[rVV10] LaSbS2F2 in Pmn21: ΔEf = -2.30 eV atom⁻¹
[MACE-MPA-0 (machine-learned potential)] Mn6Al2GaSi3 in Immm: bulk modulus = 120 GPa
[GFN1-xTB (tight binding)] GaAlP2 in R3m: total energy with respect to the P-4m2 structure = 3.17 meV per atom
[HSE06] NbNiGe in F-43m (remark: doubtful: it includes the strain energy of another functional's geometry): ΔEf = -0.34 eV atom⁻¹
[HSE06] V5Ga in Cmmm: volume = 13.3 A^3/atom
[PBEsol] K2Ag2ZrSe4 in C2/m: volume = 24.5 A^3/atom
[MACE-MPA-0 (machine-learned potential)] Na6OSI2 in Fm-3m: lowest zone-centre optic mode frequency (negative when imaginary) = 32.95 cm^-1
[rVV10+SOC] ordered Mn3Al0.5Ga0.5N in Fm-3m: calculated E_gap = 0.00 eV
[HSE06] Sc6GaN7 in R-3: calculated minimum direct band gap = 2.540 eV
[PET-OMat-S (machine-learned potential)] Mn2As in P4/nmm, +3% uniaxial strain along [100]: volume = 14.0 A^3/atom [lab value: unstrained Mn2As (P4/nmm): volume = 14.86 Å³/atom (diffraction)]
[PBEsol] K3Au3P2 in R-3m: ΔEf = -0.47 eV atom⁻¹
[PET-OMat-S (machine-learned potential)] stannite copper zinc tin sulfide, -1.5% uniaxial deformation along [100]: average lattice thermal conductivity at 300 K = 8.822 W/(m·K), lattice thermal conductivity perpendicular to the c axis at 300 K = 9.262 W/(m·K), c-axis phonon thermal conductivity κph at T = 300 K = 7.942 W/(m·K), Tr(κL)/3 at 300 K with zero isotopic mass variance = 8.930 W/(m·K) [lab value: unstrained Cu2ZnSnS4 (I-42m): thermal conductivity = 3 W/(m K) (300 K, measured total conductivity of a poor electrical conductor)]
[RPA@r²SCAN] MgZn2O3 in Immm: ΔEf = -2.12 eV atom⁻¹
[HSE06] TaRhCoZn in I-4m2, P = 5 GPa (remark: without LO-TO splitting): top zone-centre optical mode = 244 cm^-1
[r²SCAN] Cs2AuAlH6 in Cm: total (electronic + ionic) dielectric constant = 6.9
[HSE06] potassium hydride in R3m: calculated minimum direct band gap = 4.551 eV
[BEEF-vdW] Na2AgAsS4 in I-4 (remark: doubtful: the result may have an error that comes from the set-up or the analysis): lowest zone-centre optic mode frequency (negative when imaginary) = -104.7 cm^-1
[PET-MAD-S 1.6 (machine-learned potential)] MgHg2Te3 in I-4m2: volume = 34.9 A^3/atom
[SevenNet-l3i5 (machine-learned potential)] ordered Sr0.5Ca0.5SnO3 in Pmc21: ΔEf = -2.22 eV atom⁻¹
[PBEsol] Ga4C3 in R-3m, +0.8% biaxial strain in the (0001) plane: volume = 12.4 A^3/atom
[PBEsol] sodium tetraiodoaluminate in I-4 (remark: without LO-TO splitting): top zone-centre optical mode = 334 cm^-1
[PBEsol] Hg2MgSTe2 in Cm: volume = 30.6 A^3/atom
[r²SCAN] polar orthorhombic zirconium dioxide, +1% (010) biaxial strain: calculated minimum direct band gap = 4.474 eV [lab value: unstrained ZrO2 (monoclinic, P21/c): smallest direct gap = 5.3 eV (electron energy loss spectroscopy)]
[LDA] Sb3AlN3P in P3m1: DOS near EF (about ±0.2 eV) = 0.144 states/eV per atom
[HLE16] ordered BeTe0.25Se0.75 in Amm2: calculated E_gap = 3.51 eV
[PBEsol+D3(BJ)] Zn3Ga3SbAs2S3 in Cm: calculated E_gap = 0.53 eV
[SevenNet-l3i5 (machine-learned potential)] TiV4W in F-43m, -1% (001) biaxial strain: volume = 14.6 A^3/atom
[BEEF-vdW] Rb2CdF2Br2 in I4/mmm, at the lattice parameters of Rb2CdF2Cl2: lowest zone-centre optic mode frequency (negative when imaginary) = 46.12 cm^-1
[r²SCAN] Na2LiRhCl6 in R3, +1.6% uniaxial deformation along [0001]: unit-cell parameter a = 6.424 Å, unit-cell edge length c = 20.07 Å, volumetric mass density = 2.560 g/cm3, mean NN distance = 2.461 Å, shortest center-to-vertex distance in the Cl coordination polyhedron = 2.367 Å, d_max from Cl to its first coordination shell = 2.854 Å
[PBEsol] CoAuIn3 in P3m1: bulk modulus = 105 GPa
[r²SCAN] Hf2SnSb3 in P-4m2, +1.5% (100) biaxial strain: lowest zone-centre optic mode frequency (negative when imaginary) = 52.18 cm^-1
[PET-OMAD-S (machine-learned potential)] Pb3CdSe4 in C2/m: isotropic shear modulus μ (Hill approximation) = 22.13 GPa, E_VRH = 58.21 GPa, ν_VRH = 0.315, aggregate compressional wave velocity VP = 3.172 km s⁻¹, transverse sound velocity vt of the polycrystalline aggregate = 1.649 km s⁻¹, Debye temperature from elastic wave velocities = 183.6 K